DFT (r2SCAN) run on V2TeO7 (P2_12_12) finished: mean atomic volume = 16.7 Å³/atom
r2SCAN+rVV10 run on NaLi2Al3Sb2Te2Br2 (P3m1) finished: shear modulus of elasticity = 6 GPa, modulus of elasticity in tension = 17 GPa
DFT (r2SCAN) run on Zr2VCo2IrGeBi2 (Imm2) finished: computed VBM–CBM gap = 0.91 eV
hybrid DFT (HSE06) run on Sb2Te3 (P-3c1) finished: computed VBM–CBM gap = 0.71 eV; vs experimental value: Sb2Te3 (tetradymite, R-3m): band gap 0.3 eV (298 K)
the study of adsorption in BEEF-vdW (on RPBE's structures) run on (001)-oriented Ni9SiTe2 surface (P4mm), slab: large finished: BEEF-vdW error estimate for E_ads(H) = 0.09 eV, BEEF-vdW ensemble standard deviation of the CO adsorption energy = 0.04 eV, BEEF-vdW ensemble uncertainty in the adsorption energy difference between H and CO = 0.09 eV
DFT (r2SCAN) run on CoPt5P (P4/mmm) finished: shear modulus of elasticity = 83 GPa, modulus of elasticity in tension = 223 GPa
DFT (r2SCAN) run on Ca12Hf5GeO24 (P-1) finished: formation enthalpy = -3.38 eV atom⁻¹
DFT (r2SCAN) run on GdAl23GeSi5O48 (Pm) (remark: the magnetic order is undecided) finished: maximum local moment m_max = 6.79 μB, volume magnetization μ0M = 0.11 T, energy change from FM to the most stable non-FM ordering = 0.0 meV per magnetic atom
hybrid DFT (HSE06) run on Li4Ba6Mg2NF17 (Cmmm), carriers: holes (remark: or more) finished: HSE06 hole effective mass along the heaviest direction = 50 m₀
DFT (r2SCAN) run on Sc3SbO7 (C222_1) finished: net magnetic moment μ = 0.00 μB/atom
r2SCAN+U run on Ba4Ni4CrO3(PO4)(P2O7)3 (P1) finished: computed VBM–CBM gap = 1.01 eV
r2SCAN+rVV10 run on TiSn6O8 (I-4) finished: shear modulus of elasticity = 18 GPa, modulus of elasticity in tension = 44 GPa
DFT (PBEsol) run on TaGaSb (P4/nmm) finished: shear modulus of elasticity = 89 GPa, modulus of elasticity in tension = 220 GPa
DFT (PBEsol) run on BiVO4 (P3_221) finished: mean atomic volume = 17.4 Å³/atom; vs experimental value: BiVO4 (Pbcn): volume 13.44 Å³/atom (diffraction)
the study of doping limits (r2SCAN+rVV10, against HSE06's band edges) run on TaSbO5 (Cc) finished: p-type doping limit relative to the valence band maximum = 1.46 eV, n-type Fermi-level limit below EC = 0.15 eV
DFT (r2SCAN) run on LiTb4Ni (F-43m) finished: mean atomic volume = 25.9 Å³/atom
r2SCAN+rVV10 run on Sn2W8Se11S12 (P-3) finished: formation enthalpy = -0.66 eV atom⁻¹
DFT (r2SCAN) run on (112)-oriented Sc7Ga(AsO4)8 surface (I-42m) finished: surface formation energy = 0.92 J/m²
r2SCAN+rVV10 run on Ca5Ag2Sb (I4/mcm) finished: maximum local moment m_max = 0.03 μB, volume magnetization μ0M = 0.02 T, unsigned degree of spin polarisation at EF = 25 %
DFT (r2SCAN) run on PbB2O4 (P21/c) finished: formation enthalpy = -2.25 eV atom⁻¹; vs experimental value: PbB2O4 (phase not stated): formation enthalpy -372 kcal/mol (polycrystal, 298 K, solution calorimetry)
r2SCAN+rVV10 run on (001)-oriented MgIn4 surface (I4/mmm) finished: WF = 4.12 eV
DFT (PBEsol) run on (01-11)-oriented Ni2In2Ga surface (P-3m1), no spin finished: surface formation energy = 1.29 J/m²
DFT (r2SCAN) run on Mo2GaB2 (I-4m2), neutral V_{Ga} center finished: M_tot(with vacancy) − M_tot(pristine) = 0.00 μB
DFT (r2SCAN) run on TiCoRu2Al2 (P3m1) finished: computed VBM–CBM gap = 0.00 eV
r2SCAN+rVV10 run on La5Ga2Si2O4Cl2 (P-4m2) finished: bulk elastic modulus = 77 GPa
hybrid DFT (HSE06) run on CuO2 (Pbca) finished: net magnetic moment μ = 0.00 μB/atom
DFT (r2SCAN) run on Hf2N2Po (P6_3/mmc) finished: ρ_calc = 11.61 g/cm3, cohesive energy (E_coh) = 6.38 eV atom⁻¹, N(EF) = 0.16 per eV per atom
G0W0 from r2SCAN run on Rb2LuScO4 (Pmma) finished: computed G0W0 band gap = 5.97 eV
r2SCAN+rVV10 run on Ba3O2Te (Cmcm) finished: formation enthalpy = -2.51 eV atom⁻¹
DFT (r2SCAN) run on Sc4O3N2 (Cmcm) finished: mean atomic volume = 11.3 Å³/atom
DFT (r2SCAN) run on Mg2PtGa3 (Cmcm) finished: shear modulus of elasticity = 26 GPa, modulus of elasticity in tension = 71 GPa
DFT (r2SCAN) run on Rb2PdGeO4 (P4_2/n) finished: net magnetic moment μ = 0.00 μB/atom